{"formula": "Sr2PdPtAs2", "sg": "Pc", "xc": "r2SCAN+D3(BJ)-ATM", "average DOS within approximately ±0.4 eV of the Fermi level [states/eV per atom]": 0.391}
{"formula": "Ta5NbC6", "sg": "P-3m1, No. 164", "xc": "HSE06", "average DOS within approximately ±0.4 eV of the Fermi level [states/eV per atom]": 0.274}
{"formula": "FeReMn2B4", "sg": "Pm, No. 6", "xc": "BEEF-vdW", "average DOS within approximately ±0.4 eV of the Fermi level [states/eV per atom]": 0.558, "degree of spin polarisation around EF [%]": -17.79, "maximum local spin moment [μ_B]": 2.164, "mixing energy relative to Mn3FeB4 and Re3FeB4 in the Pm structure [meV atom⁻¹]": -7.354}
{"formula": "Zn2Ag2Sr3P4", "sg": "P-3m1, No. 164", "xc": "rMS-RPBEl", "average DOS within approximately ±0.4 eV of the Fermi level [states/eV per atom]": 0.095}
{"formula": "TiSe2", "sg": "Pbcn, No. 60", "case": "-2.4% biaxial strain in the (001) plane", "xc": "PBEsol", "remark": "doubtful", "average DOS within approximately ±0.4 eV of the Fermi level [states/eV per atom]": 0.382}
{"formula": "Zn2Au8ScHf", "sg": "P-1, No. 2", "case": "at 1.5 GPa", "xc": "HSE06", "average DOS within approximately ±0.4 eV of the Fermi level [states/eV per atom]": 0.281}
{"formula": "CoFe2Pt6Zr3", "sg": "C2/m, No. 12", "xc": "BEEF-vdW", "average DOS within approximately ±0.4 eV of the Fermi level [states/eV per atom]": 0.613, "degree of spin polarisation around EF [%]": -80.61, "maximum local spin moment [μ_B]": 2.302}
{"formula": "Ni2LiAs2", "sg": "Fmmm, No. 69", "xc": "r2SCAN", "average DOS within approximately ±0.4 eV of the Fermi level [states/eV per atom]": 0.559, "maximum phonon frequency at Γ (simulation cell) [cm^-1]": 270.0}
{"formula": "La2Y2PSbBi2", "sg": "P2/m, No. 10", "xc": "HSE06", "average DOS within approximately ±0.4 eV of the Fermi level [states/eV per atom]": 0.113}
{"formula": "Cr3VB8", "sg": "P6/mmm, No. 191", "xc": "PBEsol", "average DOS within approximately ±0.4 eV of the Fermi level [states/eV per atom]": 0.612, "degree of spin polarisation around EF [%]": 34.83, "G_VRH [GPa]": 184.6, "VRH Young's modulus [GPa]": 451.9, "C11 [GPa]": 631.4, "C12 [GPa]": 162.6}
{"formula": "PbSn2GeSe8", "sg": "P2/m, No. 10", "xc": "LDA", "average DOS within approximately ±0.4 eV of the Fermi level [states/eV per atom]": 0.557}
{"formula": "In3Cd2NaBa6", "sg": "Immm, No. 71", "xc": "r2SCAN", "average DOS within approximately ±0.4 eV of the Fermi level [states/eV per atom]": 0.757}
{"formula": "In3Ni3Rh3ScY2", "sg": "Imm2, No. 44", "case": "+0.5% biaxial strain in the (010) plane", "xc": "HSE12s", "average DOS within approximately ±0.4 eV of the Fermi level [states/eV per atom]": 0.446, "E(ε) − E(0) [meV atom⁻¹]": 0.667, "avg. in-plane stress (+ = tension) [GPa]": 1.171}
{"formula": "In2MgPd3", "sg": "P-3m1, No. 164", "xc": "HSEsol", "average DOS within approximately ±0.4 eV of the Fermi level [states/eV per atom]": 0.283}
{"formula": "PtIrSr2C2", "sg": "Pmmm, No. 47", "xc": "HISS", "average DOS within approximately ±0.4 eV of the Fermi level [states/eV per atom]": 0.254}
{"formula": "ZrTiV4Mo6", "sg": "C2/m", "xc": "HISS", "average DOS within approximately ±0.4 eV of the Fermi level [states/eV per atom]": 0.776, "maximum phonon frequency at Γ (simulation cell) [cm^-1]": 297.4, "mixing energy relative to TiV2Mo3 and ZrV2Mo3 in the Cmmm structure [meV atom⁻¹]": 7.669}
{"formula": "ZnPdMgBa", "sg": "Cm, No. 8", "xc": "PBEsol", "average DOS within approximately ±0.4 eV of the Fermi level [states/eV per atom]": 0.545}
{"formula": "MnPt", "sg": "P4/mmm, No. 123", "case": "-0.8% uniaxial strain along [001]", "xc": "r2SCAN+rVV10", "remark": "doubtful: the run may have ended in a false, metastable or unconverged electronic or spin state", "average DOS within approximately ±0.4 eV of the Fermi level [states/eV per atom]": 0.333, "maximum local spin moment [μ_B]": 4.004, "experiment": "unstrained MnPt (P4/mmm): ordered moment = 4.3 μB (powder, for Mn, 295 K, neutron diffraction)"}
{"formula": "Al4Co5MnFe2", "sg": "I4/mmm, No. 139", "xc": "BLYP", "average DOS within approximately ±0.4 eV of the Fermi level [states/eV per atom]": 0.711, "degree of spin polarisation around EF [%]": -42.78, "maximum local spin moment [μ_B]": 2.750}
{"formula": "TaNbRh2In", "sg": "Cmcm", "xc": "LDA", "average DOS within approximately ±0.4 eV of the Fermi level [states/eV per atom]": 0.764}
{"formula": "GaCr4", "sg": "I4/m, No. 87", "xc": "r2SCAN", "average DOS within approximately ±0.4 eV of the Fermi level [states/eV per atom]": 0.631, "maximum phonon frequency at Γ (simulation cell) [cm^-1]": 344.4}
{"formula": "Rh3Ru", "sg": "Pm-3m, No. 221", "xc": "LDA", "average DOS within approximately ±0.4 eV of the Fermi level [states/eV per atom]": 1.189, "mixing energy relative to Rh and Ru in the Fm-3m structure [meV atom⁻¹]": 6.450}
{"formula": "Pd2InCa", "sg": "P4/mmm, No. 123", "xc": "LDA", "average DOS within approximately ±0.4 eV of the Fermi level [states/eV per atom]": 0.345, "mixing energy relative to CaPd and InPd in the Pm-3m structure [meV atom⁻¹]": -69.66}
{"formula": "Y2SiTe", "sg": "C2/m", "xc": "WC", "average DOS within approximately ±0.4 eV of the Fermi level [states/eV per atom]": 0.329}